{"compound": "CrVZrN3", "space_group": "P3m1", "method": "DFT-PBEsol", "a-axis lattice constant [angstrom]": 3.037, "cell length c [angstrom]": 7.162, "density [g/cm^3]": 6.856, "mean nearest-neighbour (NN) spacing [angstrom]": 2.086}
{"compound": "Al₃Co₄Ti", "space_group": "I4/mmm", "method": "DFT (r2SCAN)", "a-axis lattice constant [angstrom]": 4.044, "cell length c [angstrom]": 11.47, "density [g/cm^3]": 6.451, "mean nearest-neighbour (NN) spacing [angstrom]": 2.467, "minimum distance from Co to its nearest neighbors [angstrom]": 2.460, "distance from cobalt to the furthest atom in its first coordination sphere [angstrom]": 2.488}
{"compound": "tantalum monophosphide (TaP)", "space_group": "I4₁md", "lab value": "a = 3.32, c = 11.34 Å (body-centred tetragonal, non-centrosymmetric, single crystal, 300 K, x-ray diffraction), density = 11.1 g/cm³", "method": "DFT (r2SCAN)", "a-axis lattice constant [angstrom]": 3.321, "cell length c [angstrom]": 11.42, "density [g/cm^3]": 11.18, "mean nearest-neighbour (NN) spacing [angstrom]": 2.526, "minimum distance from Ta to its nearest neighbors [angstrom]": 2.526, "distance from tantalum to the furthest atom in its first coordination sphere [angstrom]": 2.534}
{"compound": "TiPtTe4", "space_group": "P2/m", "method": "r²SCAN+D3(BJ)", "a-axis lattice constant [angstrom]": 6.056, "unit cell dimension b [angstrom]": 3.943, "cell length c [angstrom]": 6.747, "density [g/cm^3]": 7.767, "mean nearest-neighbour (NN) spacing [angstrom]": 2.718, "β (conventional cell) [degrees]": 90.50}
{"compound": "C₂₄H₁₈N₆", "space_group": "P-1", "system": "(010) in-plane biaxial strain of +2.4%", "lab value": "C24H18N6 (P-1): a = 6.899, b = 8.655, c = 9.67 Å (single crystal, 298 K, single-crystal X-ray diffraction, on the paper's own axes)", "method": "HSE06+D3", "a-axis lattice constant [angstrom]": 7.064, "unit cell dimension b [angstrom]": 8.493, "cell length c [angstrom]": 9.701, "density [g/cm^3]": 1.322, "mean nearest-neighbour (NN) spacing [angstrom]": 1.153, "minimum distance from H to its nearest neighbors [angstrom]": 1.017}
{"compound": "Fe6AlGaSi4", "space_group": "P6/mmm", "method": "DFT (r2SCAN)", "a-axis lattice constant [angstrom]": 4.895, "cell length c [angstrom]": 7.738, "density [g/cm^3]": 5.626, "mean nearest-neighbour (NN) spacing [angstrom]": 2.401}
{"compound": "Mn2Pd3Ni", "space_group": "C2/m", "system": "-2.4% uniaxial strain along [010]", "method": "DFT (r2SCAN)", "a-axis lattice constant [angstrom]": 8.341, "unit cell dimension b [angstrom]": 3.900, "cell length c [angstrom]": 5.381, "density [g/cm^3]": 9.532, "mean nearest-neighbour (NN) spacing [angstrom]": 2.651, "minimum distance from Mn to its nearest neighbors [angstrom]": 2.647}
{"compound": "C₆H₄Br₂S", "space_group": "P2₁/c", "system": "external pressure of 0.5 GPa", "lab value": "C6H4Br2S (P21/c): a = 9.684, b = 7.238, c = 11.484 Å (single crystal, 173 K, single-crystal X-ray diffraction, on the paper's own axes)", "method": "HSE06+D3", "a-axis lattice constant [angstrom]": 9.595, "unit cell dimension b [angstrom]": 7.228, "cell length c [angstrom]": 11.37, "density [g/cm^3]": 2.404, "mean nearest-neighbour (NN) spacing [angstrom]": 1.293, "minimum distance from C to its nearest neighbors [angstrom]": 1.079}